Q: What does r2SCAN+rVV10 give for polar orthorhombic (Pca21) HfO2 with Sc on 3.12% of the cation sites and Nb on 3.12% of the cation sites (stress-free, one quasi-random Hf30ScNbO64 cell) (remark: not checked against measurements)?
A: The a lattice parameter is 5.228 Å, the b-axis length is 5.013 Å and the c is 5.040 Å.

Q: What does r2SCAN+rVV10 give for r-TiO$_{2}$ (rutile phase) ((101) film at -1% biaxial strain, space group P21/c, the ideal rutile cell's axes) (remark: not checked against measurements)?
A: The unit cell parameter a is 4.562 Å, the cell length b is 4.538 Å, the lattice constant c is 2.958 Å, the volume per f.u. is 30.61 Å3 and the maximum deviation of the cell angles from 90° is 0.9 °.

Q: What does LDA give for vacancy-compensated Be-doped Pca2₁ ZrO$_{2}$, Be on 3.12% of cation sites and vacancies on 1.56% of O sites ((111) layer biaxially strained by +2%, one Zr$_{31}$BeO$_{63}$ quasirandom cell, no configurational averaging) (remark: not checked against measurements)?
A: The a lattice parameter is 5.251 Å, the b-axis length is 5.075 Å and the c is 5.047 Å.

Task: estimate the r2SCAN+rVV10 result for rutile TiO2 with 2 Y for Ti and 1 O vacancy in 8 formula units (lowest arrangement found, (110) film at 0% biaxial strain, space group Imm2, the ideal rutile cell's axes a ≤ b) (remark: not checked against measurements; for one orientation of the dopants).
Answer: unit cell parameter a 4.746 Å, cell length b 4.746 Å, lattice constant c 3.143 Å, volume per f.u. 35.20 Å3 and maximum deviation of the cell angles from 90° 6.1 °

Task: estimate the GGA-PBEsol result for wurtzite AlN alloyed with Sr and Si at 8.33% and 8.33% of the cation sites, respectively (fully relaxed, single Al$_{40}$Sr$_{4}$Si$_{4}$N$_{48}$ SQS) (remark: not checked against measurements).
Answer: a lattice parameter 3.162 Å and c 5.081 Å

Task: estimate the GGA-PBEsol result for zinc blende GaN with Lu on 8.33% of the cation sites (stress-free, one quasi-random Ga44Lu4N48 cell) (remark: not checked against measurements).
Answer: a lattice parameter 4.547 Å

When CaZn2Si2 (I4/mmm) is measured, a = 4.173, c = 10.576 Å (single crystal, single-crystal X-ray diffraction).
Q: What does r²SCAN give for CaZn$_{2}$Si$_{2}$ (calcium zinc silicide) (space group No. 139)?
A: The unit-cell parameter a is 4.202 Å and the lattice constant c is 10.128 Å.

Q: What does r2SCAN+rVV10 give for rutile-phase TiO$_{2}$ containing 2 Y in place of Ti and 1 vacant O site per 8 formula units (lowest-energy arrangement considered, (101) film with in-plane lattice parameters fixed to those of MoO$_{2}$, SG P1, axes as in ideal rutile) (remark: not checked against measurements)?
A: The unit cell parameter a is 4.668 Å, the cell length b is 4.857 Å, the lattice constant c is 3.133 Å, the volume per f.u. is 35.29 Å3 and the maximum deviation of the cell angles from 90° is 6.4 °.

Q: What does LDA give for SrHfO$_{3}$ perovskite (2 Ta_Hf + 1 Sr vacancy per 8 f.u.) (stress-free P1 cell, most stable ordering found, pseudocubic frame with a ≤ b ≤ c) (remark: not checked against measurements)?
A: The unit cell parameter a is 4.001 Å, the cell length b is 4.008 Å, the lattice constant c is 4.023 Å, the volume per f.u. is 64.52 Å3, the average M–X–M angle between connected octahedra is 159.0 ° and the maximum deviation of the cell angles from 90° is 0.2 °.

Q: What does r2SCAN+rVV10 give for rock salt AlN with Zn on 25% of the cation sites and W on 8.33% of the cation sites (stress-free, one quasi-random Al32Zn12W4N48 cell) (remark: not checked against measurements)?
A: The a lattice parameter is 4.147 Å.

Q: What does GGA-PBEsol give for r-TiO$_{2}$ (rutile phase) (epitaxial (001) film fully strained on a RhO$_{2}$ substrate, P42/mnm phase, parent rutile axes a ≤ b) (remark: not checked against measurements)?
A: The unit cell parameter a is 4.467 Å, the cell length b is 4.467 Å, the lattice constant c is 2.997 Å and the volume per f.u. is 29.91 Å3.

Task: estimate the r2SCAN+rVV10 result for boron-doped AlN, hexagonal BN-like polymorph with planarity enforced, 8.33% cation-site doping (epitaxial constraint: wurtzite-phase (0001), biaxial strain +1%, single quasirandom configuration, Al$_{44}$B$_{4}$N$_{48}$) (remark: not checked against measurements).
Answer: a lattice parameter 3.092 Å and c 4.496 Å

Q: What does r²SCAN give for layered hexagonal (held flat) GaN with La on 33.3% of the cation sites (clamped to the wurtzite phase's (0001) plane at +2% biaxial strain, one quasi-random Ga32La16N48 cell) (remark: not checked against measurements)?
A: The a lattice parameter is 3.514 Å and the c is 5.682 Å.

Q: What does r2SCAN+rVV10 give for a perovskite SrHfO$_{3}$ supercell of 8 formula units with 1 Hf replaced by Al and another 1 by Ta (minimum-energy configuration among those sampled, fully optimized, P-1 symmetry, a ≤ b ≤ c in pseudocubic notation) (remark: not checked against measurements)?
A: The unit cell parameter a is 4.027 Å, the cell length b is 4.028 Å, the lattice constant c is 4.038 Å, the volume per f.u. is 65.50 Å3, the average M–X–M angle between connected octahedra is 162.1 ° and the maximum deviation of the cell angles from 90° is 0.1 °.

Q: What does GGA-PBEsol give for layered hexagonal (held flat) Ga0.75Sc0.25N with Al on 50% of the cation sites (stress-free, one quasi-random Al24Sc12Ga12N48 cell)?
A: The a lattice parameter is 3.408 Å and the c is 4.340 Å.

Task: estimate the r²SCAN result for Gd/Ta co-substituted Pca2₁ Hf$_{0.5}$Zr$_{0.5}$O$_{2}$ (Gd on 3.12% of cation sites, Ta on 3.12% of cation sites) (fully relaxed, single Hf$_{15}$Zr$_{15}$GdTaO$_{64}$ SQS) (remark: not checked against measurements).
Answer: a lattice parameter 5.273 Å, b-axis length 5.059 Å and c 5.087 Å

Task: estimate the r2SCAN+rVV10 result for a rocksalt (RS) GaN supercell with substitutional doping of 4.17 Be per 100 cations and 4.17 O per 100 anions (fully relaxed, single Ga$_{46}$Be$_{2}$N$_{46}$O$_{2}$ SQS) (remark: not checked against measurements).
Answer: a lattice parameter 4.206 Å

Task: estimate the GGA-PBEsol result for wurtzite AlN alloyed with In and Gd at 4.17% and 4.17% of the cation sites, respectively (fully relaxed, single Al$_{44}$In$_{2}$Gd$_{2}$N$_{48}$ SQS) (remark: not checked against measurements).
Answer: a lattice parameter 3.161 Å and c 5.045 Å

Q: What does GGA-PBEsol give for wurtzite GaN with Mg on 16.7% of the cation sites and Nb on 8.33% of the cation sites (stress-free, one quasi-random Ga36Mg8Nb4N48 cell) (remark: not checked against measurements)?
A: The a lattice parameter is 3.237 Å and the c is 5.213 Å.

Q: What does r2SCAN+rVV10 give for wurtzite GaN doped with 8.33% B on the cation sites ((0001) layer biaxially strained by -1%, one Ga$_{44}$B$_{4}$N$_{48}$ quasirandom cell, no configurational averaging) (remark: not checked against measurements)?
A: The a lattice parameter is 3.094 Å and the c is 5.119 Å.

Q: What does GGA-PBEsol give for RP Sr$_{3}$Zr$_{2}$O$_{7}$ (Cmc21 symmetry, no applied stress, a ≤ b in the frame of the ideal RP cell)?
A: The unit cell parameter a is 4.103 Å, the cell length b is 4.103 Å, the lattice constant c is 20.772 Å and the volume per f.u. is 174.84 Å3.

Q: What does GGA-PBEsol give for wurtzite AlN with La on 33.3% of the cation sites ((0001) film at 0% biaxial strain, one quasi-random Al32La16N48 cell) (remark: not checked against measurements)?
A: The a lattice parameter is 3.377 Å and the c is 5.388 Å.

Q: What does GGA-PBEsol give for wurtzite Al$_{0.75}$Sc$_{0.25}$N with 8.33% Be on the cation sublattice and 8.33% O on the anion sublattice (fully relaxed, single Al$_{32}$Sc$_{12}$Be$_{4}$N$_{44}$O$_{4}$ SQS) (remark: not checked against measurements)?
A: The a lattice parameter is 3.223 Å and the c is 4.940 Å.

Q: What does r2SCAN+rVV10 give for wurtzite Al$_{0.833}$Mg$_{0.111}$Ta$_{0.056}$N, 180° domain wall, (10-10) wall plane (IDB* zigzag wall, one random alloy configuration, 216-site supercell)?
A: The single-domain lattice constant a is 3.156 Å and the single-domain lattice constant c is 4.999 Å.